Task: estimate the rev-vdW-DF2 result for Te2Se in R3m (-2% biaxial strain in the (0001) plane).
Answer: energy relative to the unstrained cell 5.733 meV/atom and mean in-plane stress, positive in tension -1.526 GPa

Experiment gives AgPS3 (C2/m) a volume of 21.13 Å³/atom (diffraction).
Task: estimate the r²SCAN+SOC result for AgPS3 in #71.
Answer: volume 24.6 Å³/atom